crystal & space group & system & expt. & functional & remark & result \\
\hline
orthorhombic SnMoV₂H & Ama2, no. 40 & - & - & DFT (r2SCAN) & - & shear modulus 99 GPa; Young's modulus 254 GPa \\
KNaSO4 & P3m1 & - & - & hybrid DFT (HSE06) & - & calculated band gap 7.1 eV \\
orthorhombic CoSc₃O & Cmcm, no. 63 & no spin & - & DFT (r2SCAN) & - & shear modulus 43.8 GPa; Young's modulus 117 GPa \\
orthorhombic MgSiN2 & Pna21 & - & bulk modulus = 184 GPa (powder) & DFT (r2SCAN) & - & bulk modulus 186 GPa \\
hexagonal ZnTi₃C₂ & P6₃/mmc, no. 194 & - & - & DFT (PBEsol) & - & bulk modulus 156 GPa \\
monoclinic magnesium metaborate (MgB₂O₄) & C2/c, no. 15 & - & - & hybrid DFT (HSE06) & - & calculated band gap 8.9 eV \\
Dy4MgCo & F-43m & - & - & DFT (r2SCAN) & 4f moments left out & net moment 0.0 μB per atom \\
spinel Ti₂LiO₄ & - & double counting: fixed, bands: r2scan, kelvin: 600 & - & r2SCAN+DMFT at 600 K with a fixed double counting & - & magnetic ions' share of the states at the poorer edge of the gap by DMFT, taken as 0 if there is no gap or a wide band sets it 0.00 % \\
tetragonal ZrAlN₂ & P4/mmm, no. 123 & - & - & DFT (r2SCAN) & - & volume 11 Å³ per atom \\
Sb16Se21S3 & P-1 & - & - & r2SCAN+rVV10 & - & bulk modulus 26 GPa \\
rhombohedral FeCuO₃ & R3̄, no. 148 & - & - & HSEsol & - & net moment 0.6 μB per atom \\
orthorhombic iron diselenide (FeSe₂) & Pbca, no. 61 & - & FeSe2 (Pnnm): volume = 16.48 Å³/atom (50 K, diffraction) & DFT (r2SCAN) & - & volume 16 Å³ per atom \\
orthorhombic ordered Ba₀.₅Ca₀.₅ZrO₃ & Imm2, no. 44 & - & - & DFT (r2SCAN) & - & volume 14 Å³ per atom \\
trigonal Pt₁₂Ca₂Si₇ & P3̄, no. 147 & - & - & DFT (r2SCAN) & - & bulk modulus 190 GPa \\
triclinic Li₂Cs₂GeO₄(1 0 0) surface & P1̄, no. 2 & - & - & DFT (r2SCAN) & - & surface energy 0.3 J/m² \\
trigonal Pb₂Ag₃K₂O₆ & P3̄1m, no. 162 & - & - & DFT (r2SCAN) & - & net moment 0.0 μB per atom \\
triclinic CaAs₂P & P1̄, no. 2 & - & - & r2SCAN+rVV10 & - & energy of formation -0.7 eV per atom \\
monoclinic SrCa₄P₃O₁₂F & P2₁/m, no. 11 & - & - & hybrid DFT (HSE06) & - & calculated band gap 7.3 eV \\
monoclinic V₅C₂ & C2/c, no. 15 & - & - & DFT (r2SCAN) & - & energy of formation -0.4 eV per atom \\
orthorhombic V₃GeC & Cmcm, no. 63 & - & - & DFT (r2SCAN) & - & shear modulus 106 GPa; Young's modulus 272 GPa \\
monoclinic SbAs₃Te₆(1 0 2̄) surface & P2₁/m, no. 11 & - & - & r2SCAN+rVV10 & - & ionization potential 4.8 eV \\
orthorhombic Zn₇Ni₅Y & Imm2, no. 44 & - & - & DFT (r2SCAN) & - & bulk modulus 132 GPa \\
orthorhombic BeNa₂Se₂ & Ibam, no. 72 & - & - & DFT (r2SCAN) & - & energy of formation -1.2 eV per atom \\
orthorhombic GaNb₃Si & Cmmm, no. 65 & - & - & DFT (r2SCAN) & - & shear modulus 116 GPa; Young's modulus 289 GPa \\